Computed values

formula  space group  system  measured  theory  remark  result
altaite (PbTe)  -  +1% uniaxial strain along [001]  unstrained PbTe (rocksalt, Fm-3m): smallest direct gap 0.32 eV (300 K)  GW (G0W0@PBE)  -  calculated Eg (direct) 1.163 eV
ordered Mg₀.₂₅Cd₀.₅Zn₀.₂₅Te  I-4, tetragonal  -  -  PBEsol  -  electron band mass 0.09 m0
Pt₂CoFe  Fm-3m, cubic  -  -  PBE  not the ground state  density of states N(E) averaged over approximately EF ± 0.2 eV 1.343 states/eV per atom; Fermi velocity averaged over the Fermi surface 2.614 10⁵ m/s; spin polarization around the Fermi energy -82.80 %; maximum atom-resolved spin moment 3.020 μ_B
In2GaAlSe6  Cm  -  -  PBE  -  hole effective mass (harmonic mean over directions) 0.921 m0
NbVO₄  Cmmm, orthorhombic  -  -  PBEsol  -  a 6.568 Å; b-axis length 6.659 Å; c-axis lattice parameter 2.955 Å; ρ_calc 5.341 g/cm3; mean nearest-neighbor separation 1.972 Å; minimum distance from O to its nearest neighbors 1.962 Å
rutile NiF₂  -  +1.6% biaxial strain in the (001) plane  -  r²SCAN  -  electron band mass 2.18 m0
MoTa  Cmmm, orthorhombic  -  -  PBEsol  -  E_form -0.10 eV per atom
MoSnLi₂O₆  R-3, rhombohedral  -1.5% biaxial strain in the (0001) plane  -  LDA  -  mean atomic volume 10.0 Å³/atom
TiTaN₂  P4/mmm, tetragonal  +2.4% biaxial strain in the (001) plane, other dimensions held  -  LDA  -  mean nearest-neighbor separation 2.134 Å; minimum distance from N to its nearest neighbors 2.134 Å; d_max from N to its first coordination shell 2.193 Å
ordered GaP₀.₅As₀.₅  Cm, monoclinic  +3% uniaxial strain along [100]  GaP0.5As0.5 (alloy, F-43m): smallest direct gap 2.04 eV (polycrystal, 1e+17 carriers per cm³, 300 K, electroreflectance)  PBEsol  -  calculated Eg (direct) 0.801 eV
Pr2CuO4  I4/mmm  -  ordered moment 0.4 μB (for Cu, neutron diffraction)  SCAN  -  density of states N(E) averaged over approximately EF ± 0.2 eV 0.457 states/eV per atom; spin polarization around the Fermi energy 83.93 %; maximum atom-resolved spin moment 1.753 μ_B
RuZrSr₂O₆  C2/m, monoclinic  +3% uniaxial strain along [100], other dimensions held  -  PBE  -  magnetization M 0.20 Bohr magnetons per atom
GeSiCSn  R3m, rhombohedral  -1.2% biaxial strain in the (10-10) plane  -  PBE  -  a 3.734 Å; c-axis lattice parameter 37.64 Å; ρ_calc 5.133 g/cm3; mean nearest-neighbor separation 2.165 Å; minimum distance from Si to its nearest neighbors 1.908 Å; d_max from Si to its first coordination shell 2.392 Å
ordered NaMnAs₀.₅Sb₀.₅  P4mm, tetragonal  -  -  PBEsol  -  mean atomic volume 20.9 Å³/atom
Mn₂BiSbO₆  R3, rhombohedral  spins alternating (0001) planes  -  PBE  -  mean atomic volume 12.6 Å³/atom
IrLaKO₄  I4mm, tetragonal  +0.75% biaxial strain in the (110) plane  -  RPBE  -  density of states N(E) averaged over approximately EF ± 0.2 eV 0.531 states/eV per atom
Ba2Mn5Ge3O18  P-6  -  -  PBE+U  -  magnetization M 0.54 Bohr magnetons per atom
HfZr2O6  Immm  at 4 GPa  -  r²SCAN  -  calculated Eg (direct) 4.213 eV
ordered Ba₁.₅Sr₀.₅Bi  Immm, orthorhombic  +0.75% biaxial strain in the (010) plane  -  PBE  -  mean atomic volume 45.6 Å³/atom
WReS3Te  P3m1  -  -  SCAN  -  density of states N(E) averaged over approximately EF ± 0.2 eV 0.311 states/eV per atom; spin polarization around the Fermi energy 38.27 %; maximum atom-resolved spin moment 0.505 μ_B
AgGaSSe  -  sheet  -  PBE+D4  -  density of states N(E) averaged over approximately EF ± 0.2 eV 0.641 states/eV per atom
SnHfGa₂Cu₂O₈  Imm2, orthorhombic  on the lattice of Cu2In2HfSnO8  -  MS2  -  magnetization M 0.05 Bohr magnetons per atom
TiPbO₂S  P4/mmm, tetragonal  -  -  PBEsol  without LO-TO splitting  highest phonon wavenumber at q = 0 (without LO–TO splitting) 387 cm⁻¹
Ni₂Pt  P-3m1, trigonal  -  -  EAM (force field)  -  minimum optical phonon frequency ω_min at the Γ point (imaginary modes negative) 82.01 cm⁻¹